First-principles data

compound  space group  case  method  remark  result  observed
C<sub>18</sub>H<sub>14</sub>N<sub>2</sub>O<sub>2</sub>Se<sub>2</sub>  P2<sub>1</sub>/c  -  r2SCAN+D3(BJ)  doubtful: two programs disagree under rVV10  a-axis length 3.972 Å  -
zircon-type GdVO<sub>4</sub>  -  -2.4% uniaxial strain parallel to [001]  PBEsol  -  a-axis length 7.242 Å; cell length c 6.149 Å; mass density 5.606 g/cm^3; avg. NN distance r<sub>NN</sub> 1.812 Å; shortest Gd–X distance (X in the first shell) 2.340 Å; d<sub>max</sub> from Gd to its first coordination shell 2.402 Å  unstrained GdVO4 (I41/amd): density = 5.47 g/cm³ (single crystal); unstrained GdVO4 (zircon type, I41/amd): a = 7.211, c = 6.35 Å (X-ray diffraction)
ordered InTe<sub>0.5</sub>S<sub>0.5</sub>  P4/mmm  -  r2SCAN  -  a-axis length 4.228 Å; cell length c 5.957 Å; mass density 6.072 g/cm^3; avg. NN distance r<sub>NN</sub> 2.979 Å  -
Ge<sub>2</sub>Si<sub>11</sub>C  Imm2  at a pressure of 3 GPa  r2SCAN  -  a-axis length 3.719 Å; lattice constant b 3.723 Å; cell length c 37.01 Å; mass density 3.021 g/cm^3; avg. NN distance r<sub>NN</sub> 2.266 Å; shortest Ge–X distance (X in the first shell) 2.333 Å  -
HgCN<sub>2</sub>  P2<sub>1</sub>/c  -  r2SCAN+rVV10  -  a-axis length 5.473 Å; lattice constant b 7.031 Å; cell length c 6.705 Å; mass density 6.631 g/cm^3; avg. NN distance r<sub>NN</sub> 1.443 Å; lattice angle β of the conventional cell 110.9 °  a = 5.552 Å (diffraction by Liu et al., on the paper's own axes)
LaCdPS  R-3m  -  r2SCAN  -  a-axis length 4.515 Å; cell length c 34.03 Å; mass density 5.213 g/cm^3; avg. NN distance r<sub>NN</sub> 2.741 Å; shortest P–X distance (X in the first shell) 2.715 Å; d<sub>max</sub> from P to its first coordination shell 2.745 Å  -
In<sub>3</sub>Bi<sub>3</sub>Se<sub>7</sub>S  R3m  -  r2SCAN  -  a-axis length 8.449 Å; cell length c 20.45 Å; mass density 6.131 g/cm^3; avg. NN distance r<sub>NN</sub> 2.728 Å; shortest Se–X distance (X in the first shell) 2.681 Å; d<sub>max</sub> from Se to its first coordination shell 2.975 Å  -
C<sub>20</sub>H<sub>28</sub>Br<sub>2</sub>O<sub>4</sub>  P2<sub>1</sub>/c  at a pressure of 2 GPa  HSE06+D3  -  a-axis length 6.688 Å; lattice constant b 13.11 Å; cell length c 11.11 Å; mass density 1.794 g/cm^3; avg. NN distance r<sub>NN</sub> 1.189 Å; shortest Br–X distance (X in the first shell) 1.868 Å  -